compound & space group & system & theory & result & experiment \\
\hline
ZrO2 & No. 29 & (100) slab, 10.6 Å thick film & BLYP & computed VBM–CBM gap 3.7 eV & bulk ZrO2 (P21/c): band gap = 5.5 eV \\
ordered Ag5PS4I0.5Cl1.5 & No. 8 & - & PBEsol & mean I–neighbor distance (5 nearest neighbors) 2.908 Å; mean Cl–neighbor distance (5 nearest neighbors) 2.781 Å & - \\